First-principles data

We ran DFT-HSE06 on MnTi2S6 (space group P-3m1) and found that its theoretical band gap is 0.69 eV.

When GaSe (space group P-6m2) is calculated with DFT-HSE06, the theoretical band gap is 1.84 eV. Experiment gives it a band gap of 2.03 eV (300 K, quoted from Bube 1960).

When Rb2HfS3 (space group Pnma) is calculated with DFT-HSE06, the theoretical band gap is 2.90 eV.

We ran r2SCAN+rVV10 on RbNa2HoBr6 (space group C2) (remark: 4f levels left out) and found that its theoretical band gap is 5.13 eV.

When AgHg2AlSe4 (space group I-42m) is calculated with DFT-HSE06, the theoretical band gap is 0.95 eV.

We ran DFT-HSE06 on ordered MgSe0.5S0.5 (space group R3m) and found that its theoretical band gap is 3.73 eV.

When Cu2CdGeSe3S (space group Cm) is calculated with DFT-r2SCAN, the theoretical band gap is 0.30 eV.

We ran r2SCANh on Be3N2 (space group P63/mmc) and found that its theoretical band gap is 4.74 eV. Experimentally, Be3N2 (Ia-3) has a band gap of 3.8 eV (film, ellipsometry).

When SrZrO3 (space group Cmcm) is calculated with DFT-HSE06, the theoretical band gap is 5.11 eV.

We ran DFT-r2SCAN on La3Ga5SiO14 (space group P3) and found that its theoretical band gap is 4.48 eV.

We ran DD-r2SCANH with spin-orbit coupling on Mg3ReH7 (space group P63/mmc) and found that its theoretical band gap is 4.30 eV.

We ran PBE0 on Ca2Hf7O16 (space group R-3) and found that its theoretical band gap is 6.74 eV.